DFT results

purple plague (AuAl<sub>2</sub>) (-1.5% [001] uniaxial strain) was studied in PET-OMat-S (machine-learned potential) (remark: without LO-TO splitting), where its top zone-centre optical mode equals 243 cm-1. Within PBE, cubic CeO<sub>2</sub> (+4.5% [111] uniaxial strain) (remark: without LO-TO splitting) is found to have a top zone-centre optical mode of 411 cm-1. Experiment gives unstrained CeO2 (cubic fluorite, Fm-3m) a highest zone-centre phonon of 464 cm⁻¹ (ceramic, 300 K, Raman scattering). tetragonal Cl2 Zn1 (P4<sub>2</sub>/mnm, #136) was studied in PBE (remark: without LO-TO splitting), where its top zone-centre optical mode equals 285 cm-1. tetragonal O6 Pb2 Sn1 Ti1 (P4mm, #99) was studied in MACE-MPA-0 (machine-learned potential) (remark: without LO-TO splitting), where its top zone-centre optical mode equals 740 cm-1. Within bond-order (force field), trigonal ordered Cd<sub>0.5</sub>Zn<sub>0.5</sub>Te (P3m1, #156) (remark: without LO-TO splitting) is found to have a top zone-centre optical mode of 225 cm-1. tetragonal Mn1 O1 (P4<sub>2</sub>/mmc, #131) was studied in PBEsol (remark: not the ground state; without LO-TO splitting), where its top zone-centre optical mode equals 622 cm-1. Experiment gives Mn1 O1 (Fm-3m) a highest zone-centre phonon of 267 cm⁻¹ (295 K, infrared reflectivity). monoclinic O4 Si1 Ti1 (P2, #3) was studied in MACE-MPA-0+D3(BJ) (machine-learned potential) (remark: without LO-TO splitting), where its top zone-centre optical mode equals 1023 cm-1. Within revPBE, cubic Ru2 Ta1 Ti1 (Fm-3m, #225) (at a pressure of 3 GPa) (remark: without LO-TO splitting) is found to have a top zone-centre optical mode of 221 cm-1. tetragonal Ag1 Al2 Co1 (P4/mmm, #123) was studied in PET-OMat-S (machine-learned potential) (remark: without LO-TO splitting), where its top zone-centre optical mode equals 321 cm-1. Ti4CN3 (P-3m1) was studied in MACE-MPA-0 (machine-learned potential) (remark: without LO-TO splitting), where its top zone-centre optical mode equals 630 cm-1. Within PET-OMat-S (machine-learned potential), rhombohedral C1 Cr1 N1 Ti1 (R3m, #160) (remark: without LO-TO splitting) is found to have a top zone-centre optical mode of 667 cm-1. orthorhombic ordered ZnIn<sub>0.5</sub>Al<sub>1.5</sub> (Fmm2, #42) was studied in MACE-MPA-0 (machine-learned potential) (remark: without LO-TO splitting), where its top zone-centre optical mode equals 249 cm-1. HgCd3S2Se2 (P3m1) (+3% biaxial strain in the (0001) plane, other dimensions held) was studied in PBEsol (remark: without LO-TO splitting), where its top zone-centre optical mode equals 264 cm-1. A 2D sheet of Mo1 Te2 (+1.6% in-plane uniaxial strain perpendicular to the shortest lattice vector) was studied in Stillinger-Weber (force field) (remark: without LO-TO splitting), where its top zone-centre optical mode equals 331 cm-1. Within PBE+D3(BJ), Sb2Te3 (R-3m) (-4.5% biaxial strain in the (0001) plane) (remark: without LO-TO splitting) is found to have a top zone-centre optical mode of 180 cm-1. Experiment gives unstrained Sb2Te3 (rhombohedral, R-3m) a highest zone-centre phonon of 165 cm⁻¹ (Raman spectroscopy). cubic Pd3 V1 (Pm-3m, #221) was studied in SCAN (remark: without LO-TO splitting), where its top zone-centre optical mode equals 214 cm-1. Within PBEsol, rhombohedral Ge1 N2 Zn1 (R3m, #160) (at a pressure of 2.5 GPa) (remark: without LO-TO splitting) is found to have a top zone-centre optical mode of 778 cm-1. Experimentally, Ge1 N2 Zn1 (Pna21) at ambient pressure has a highest zone-centre phonon of 785.9 cm⁻¹ (single crystal, polarized micro-Raman). Within MACE-MPA-0 (machine-learned potential), monoclinic Cd1 Mg2 Te4 Zn1 (Pm, #6) (remark: without LO-TO splitting) is found to have a top zone-centre optical mode of 241 cm-1. Within PET-OMAD-S (machine-learned potential), orthorhombic In1 N3 Sc2 (Immm, #71) (+2.4% biaxial strain parallel to (001), zero out-of-plane strain) (remark: without LO-TO splitting) is found to have a top zone-centre optical mode of 517 cm-1. A sheet of VSSe (-1% biaxial strain in its plane) was studied in PBE (remark: without LO-TO splitting), where its top zone-centre optical mode equals 412 cm-1. ilmenite-type ZnSnO3 (R-3) (+0.5% biaxial strain in the (0001) plane) was studied in PBEsol (remark: without LO-TO splitting), where its top zone-centre optical mode equals 600 cm-1. monoclinic As1 P1 S3 (C2/m, #12) was studied in PBE+D3(BJ) (remark: without LO-TO splitting), where its top zone-centre optical mode equals 436 cm-1. zinc-blende InP (F-43m, #216) (uniaxial ε_[110] = -1.5%, ε<sub>⊥</sub> = 0) was studied in SevenNet-0+D3(BJ) (machine-learned potential) (remark: without LO-TO splitting), where its top zone-centre optical mode equals 282 cm-1. Experiment gives InP (F-43m) a highest zone-centre phonon of 304 cm⁻¹ (at room temperature, by Raman scattering, on a single crystal). SnCSi (Cm) was studied in PET-MAD-S 1.6 (machine-learned potential) (remark: without LO-TO splitting), where its top zone-centre optical mode equals 903 cm-1. Within PET-OMAD-S (machine-learned potential), gray antimony (Sb) (+1% [11-20] uniaxial strain) (remark: without LO-TO splitting) is found to have a top zone-centre optical mode of 134 cm-1. In the lab, unstrained Sb (R-3m) shows a highest zone-centre phonon of 155.8 cm⁻¹ (single crystal, 7 K, femtosecond pump-probe reflectivity). trigonal Al1 As2 In2 Sb1 (P3m1, #156) (at a pressure of 6 GPa) was studied in SevenNet-0 (machine-learned potential) (remark: without LO-TO splitting), where its top zone-centre optical mode equals 324 cm-1. TiO2 (Pnma) was studied in PBE (remark: without LO-TO splitting), where its top zone-centre optical mode equals 982 cm-1. Measurements on TiO2 (rutile, P42/mnm) find a highest zone-centre phonon of 826 cm⁻¹ (Raman). Within RPBE, rutile-type VF<sub>2</sub> (remark: without LO-TO splitting) is found to have a top zone-centre optical mode of 423 cm-1. Within PBE, cubic Hf1 Pt1 Si1 (F-43m, #216) (remark: without LO-TO splitting) is found to have a top zone-centre optical mode of 252 cm-1. hexagonal C1 F1 K1 O3 Sr1 (P-6m2, #187) (+1.5% [0001] uniaxial strain) was studied in PBE+D3(BJ)-ATM (remark: without LO-TO splitting), where its top zone-centre optical mode equals 1406 cm-1. Within Tersoff (force field), rhombohedral Ge3 Si11 (R3m, #160) (remark: without LO-TO splitting) is found to have a top zone-centre optical mode of 529 cm-1. Within PET-MAD-S 1.6 (machine-learned potential), Cu3TaAs2I2 (Cmm2) (remark: without LO-TO splitting) is found to have a top zone-centre optical mode of 282 cm-1.